Calculated properties

| compound | space group | case | lab value | functional | remark | result |
|---|---|---|---|---|---|---|
| α-SnO | P4/nmm | - | volume = 17.46 Å³/atom (diffraction) | PBEsol+D3(BJ) | - | cell volume per atom 16.1 Å3/atom |
| Ba$_{4}$ZrTi$_{3}$O$_{12}$ | Im$\bar{3}$m, #229 | - | - | PBEsol | - | computed energy band gap 2.04 eV |
| CoNiSi$_{4}$ (100) | C2/m, #12 | film thickness 18.6 Å | - | MACE-MPA-0 (machine-learned potential) | - | E$_{surf}$ 1.34 J m-2 |
| K$_{3}$TeF | R$\bar{3}$m, #166 | - | - | PET-MAD-S 1.6 (machine-learned potential) | - | cell volume per atom 28.6 Å3/atom |
| Fe$_{2}$PBr | P4mm, #99 | - | - | PBE+D3(BJ) | - | heat of formation -0.06 eV atom⁻¹ |
| SnGeO$_{4}$ (100) | P$\bar{4}$2$_{1}$m, #113 | film thickness 4.6 Å | - | PBE+D3(BJ) | - | conduction band minimum below the vacuum level 5.72 eV |
| SnGeS$_{4}$ | P3m1, #156 | Sn-site Sb (SbSn), 1 of 4 replaced | - | PBE+D3(BJ) | - | lattice parameter a 3.543 Å; cell length c 11.53 Å; doped-site bond distance d$_{avg}$, averaged over the 6 nearest neighbours 2.581 Å; change in average atomic volume -0.120 % |
| GeSiP$_{2}$ | - | 2D form | - | r2SCAN+rVV10 | - | conduction band minimum below the vacuum level 3.98 eV |
| Al$_{8}$Se$_{7}$S | P3m1, #156 | Se-site Cl (ClSe) (site 4 of 7), 1 of 28 replaced | - | PBE+D3(BJ) | - | lattice parameter a 3.704 Å; cell length c 32.38 Å; doped-site bond distance d$_{avg}$, averaged over the 3 nearest neighbours 2.590 Å; change in average atomic volume -0.224 % |
| tetragonal gadolinium dicarbide (110) | - | film thickness 13.0 Å | - | PBEsol | not the ground state | E$_{vac}$ − E$_{F}$ 2.77 eV |
| Sc$_{4}$Co$_{7}$Ge$_{6}$ | Im$\bar{3}$m, #229 | neutral Sc antisite on the Co site (ScCo) (6-fold site), 34-atom supercell | - | LDA | - | electronic DOS in a window of about ±0.4 eV centered on the Fermi energy 0.685 states/eV per atom |
| TiIrO$_{4}$ | Cmmm, #65 | neutral O-site vacancy (VO) (next to 2 Ir and 1 Ti), relative to the pure elements, supercell of 24 atoms | - | PBEsol | - | formation energy E$_{f}$ 3.71 eV |
| In$_{4}$Ga$_{2}$P$_{3}$Sb$_{3}$ | P3m1, #156 | Ga-site Ti (TiGa) (next to 4 P), 25% Ti substitution | - | PBE | - | total spin moment per cell 1.008 μ_B; maximum spin magnetic moment on a single atom 0.658 μ_B |
| Ni3Fe | I4/mmm | (100) surface, 3.5 Å film | - | PBEsol | - | average nearest-neighbor distance 2.372 Å; extent of the slab's atomic coordinates along the surface normal 1.661 Å; minimum atomic pair distance r$_{min}$ 2.370 Å |
| chalcopyrite copper gallium sulfide (110) | - | film thickness 5.6 Å | - | PBEsol | - | ionization potential 5.50 eV |
| NbSTe | R3m, #160 | 2D form, 3 ML | - | PBE | - | electronic DOS in a window of about ±0.2 eV centered on the Fermi energy 0.851 states/eV per atom |